Q: What does r²SCAN fit to orders, mean field give for VBaHO2 (P4/mmm)?
A: The molecular-field Néel point (fit to ordered spin states) is 611 K.

Q: What does PBE give for Pd2USi2 (I4/mmm)?
A: The net spin moment is 0.00 μB/atom.

Q: What does PBE give for Pb2Ni3S2 (R-3m)?
A: The net spin moment is 0.00 μB/atom.

Q: What does PBE give for AlMn3C (Pm-3m)?
A: The net spin moment is 0.77 μB/atom.
In experiments on it, the saturation moment per atom is 0.726 μB (powder, 77 K, Faraday balance).